DFT results

r2SCAN gives chalcopyrite ZnGeP2 (#122) (ε_biax = +1.2% in the (001) plane) a volume of 20 Å³/atom. As measured, unstrained ZnGeP2 (I-42d) has a volume of 20.05 Å³/atom (diffraction).